DFT results

HfRh (Pm-3m) by optB88-vdW → unit-cell edge length a 3.261 Å [lab value: a = 3.227 Å (CsCl type, X-ray diffraction)]
tetragonal Pb3O4 by vdW-DF3-opt2 → heat of formation -1.14 eV atom⁻¹ [lab value: formation enthalpy -718.4 kJ/mol (298.15 K)]
RbAuCl4 (C2/c), on the r2SCAN+rVV10 structure by G0W0@HSE06 → calculated energy gap 4.78 eV [lab value: optical gap 2.37 eV (layered ABX4 type, monoclinic, powder absorption spectroscopy)]
Fe3Al2Si3O12 (Ia-3d) by GGA-PBEsol → unit-cell edge length a 11.485 Å [lab value: a = 11.526 Å (almandine)]
chalcopyrite CuAlS2 (I-42d) by PBEsol, at 300 K with vibrations, on the crystal relaxed again in that → volume 18.2 Å³/atom [lab value: volume 18.38 Å³/atom (diffraction)]
hexagonal GaTi2N (P63/mmc, no. 194) by vdW-DF3-opt2 → heat of formation -1.33 eV atom⁻¹
monoclinic YbKSiS4 (P21, no. 4) by rev-vdW-DF2 → site-resolved spin magnetic moment of Yb 0.55 μB
monoclinic Cu2GeS3 (Cc, no. 9) by LDA → bulk modulus B 95 GPa
tetragonal K2CeP2O8 (I41/amd, no. 141) by B3LYP → calculated minimum direct band gap 3.32 eV [lab value: K2CeP2O8 (P21/c): band gap 2.46 eV (optical absorption)]
triclinic CuSO4·5H2O (P-1, no. 2) by GGA-PBEsol → unit-cell edge length a 5.899 Å, unit cell dimension b 5.960 Å, cell parameter along the c axis 10.944 Å, α 77.89 deg, beta 82.21 deg, interaxial angle gamma 73.64 deg [lab value: a = 5.968, b = 6.096, c = 10.637 Å (single crystal, 100 K, single-crystal X-ray diffraction, on the paper's own axes)]
wurtzite CdSe (P63mc), on the r2SCAN+rVV10 structure by an optimally tuned hybrid with spin-orbit coupling → calculated energy gap 1.92 eV [lab value: band gap 1.7 eV (hexagonal)]
Rb2AgVS4 (Fddd) by HSEsol → heat of formation -1.07 eV atom⁻¹
fluorite EuF2 by r²SCAN+D3 → second-order elastic constant C33 126 GPa, second-order elastic constant C44 31.8 GPa, second-order elastic constant C66 31.8 GPa [lab value: C44 29.91 GPa (single crystal)]
AlN, on the r2SCAN structure by G0W0@r²SCAN → calculated minimum direct band gap 6.40 eV [lab value: band gap 6.2 eV (wurtzite, 300 K, direct)]
hexagonal In3Lu5 (P63/mcm, no. 193) by r²SCANh → volume 26.9 Å³/atom
hexagonal Ga3Nd3Ge2O10S3 (P-62c, no. 190) by PBE0 → heat of formation -2.26 eV atom⁻¹
monoclinic CaB3O3(OH)5·4H2O (P21/c, no. 14) by r²SCAN+D3 → heat of formation -1.66 eV atom⁻¹
monoclinic SrHI3O9 (P21/c, no. 14), on the r2SCAN structure by PBEsol with ACBN0's U's → calculated energy gap 4.13 eV
α-SnO by LDA → volume 16.5 Å³/atom [lab value: volume 17.48 Å³/atom (diffraction)]
monoclinic ZrO2 by r²SCAN → second-order elastic constant C33 250 GPa, second-order elastic constant C44 86.1 GPa, second-order elastic constant C66 129 GPa
rock salt TiC by optB88-vdW → second-order elastic constant C33 521 GPa, second-order elastic constant C44 170 GPa, second-order elastic constant C66 170 GPa [lab value: C44 178.8 GPa]
orthorhombic PtSi by PET-MAD (a learned potential that was trained on r²SCAN), at its own relaxed structure and not DFT's → volume 15.2 Å³/atom [lab value: volume 14.95 Å³/atom (diffraction)]
monoclinic Ni3Ta (P21/m, no. 11) by rev-vdW-DF2 → unit-cell edge length a 4.519 Å, unit cell dimension b 5.096 Å, cell parameter along the c axis 8.600 Å, beta 100.78 deg [lab value: a = 4.532, b = 5.125, c = 8.632 Å (quoted cell, on the paper's own axes)]
α-IrLi2O3 (C2/m, no. 12) by vdW-DF3-opt2 → site-resolved spin magnetic moment of Ir 0.50 μB [lab value: ordered moment 0.4 μB (for Ir, 5.9 K, neutron powder diffraction)]